Calculated properties

| crystal | symmetry | method | remark | heat of formation [eV per atom] | lab value |
|---|---|---|---|---|---|
| PdPtSi2 | Pmn21 | r²SCAN | doubtful: it includes the strain energy of another functional's geometry | -0.61 | - |
| Zn₃CdS₄ | P4̄3m, no. 215 | MACE-MPA-0 (machine-learned potential) | - | -0.76 | - |
| Ti₃MoCo₂ | Fmm2, no. 42 | GGA-PBE | - | -0.23 | - |
| SnGeSi₄O₁₂ | C222, no. 21 | GGA-PBEsol | - | -2.40 | - |
| BaSrScNbO₆ | P4/nmm, no. 129 | GGA-PBE | - | -3.07 | - |
| Al₂CTe | R3m, no. 160 | GGA-PBEsol | - | 0.08 | - |
| AlIn | P4/mmm | PET-OMat-S (machine-learned potential) | doubtful: it relaxed to a cell whose proportions differ from the given one's by over 8% | 0.19 | - |
| cubic GaSb | - | PET-MAD-S 1.6+D3(BJ) (machine-learned potential) | - | -0.21 | formation enthalpy = -41.8 kJ/mol, or -0.217 eV/atom (298 K) |
| In₂Ga₃As₅ | C2, no. 5 | PET-MAD-S 1.6 (machine-learned potential) | - | -0.41 | - |
| GaAlN₂ | P3m1, no. 156 | PET-OMat-S (machine-learned potential) | - | -0.99 | - |
| Y₂Ga₂AlInN₆ | P1, no. 1 | RPBE | doubtful: it includes the strain energy of another functional's geometry | -0.70 | - |
| Ge4InBiSb2Te10 | Pm | r²SCAN | doubtful: it includes the strain energy of another functional's geometry | -0.08 | - |
| Zr₃WRu₂Si₃ | Amm2, no. 38 | MACE-MPA-0 (machine-learned potential) | - | -0.83 | - |
| V₃CN₂ | P3̄m1, no. 164 | LDA | doubtful: it includes the strain energy of another functional's geometry | -1.14 | - |
| Heusler FeCo2Ge | Fm-3m | GGA-PBE | doubtful: it includes the strain energy of another functional's geometry | -0.10 | formation enthalpy = -46.39 kJ/mol (powder, 298 K, high-temperature direct synthesis calorimetry) |
| Th₂FeReB₈ | Amm2, no. 38 | SCAN | doubtful: it includes the strain energy of another functional's geometry | -0.54 | - |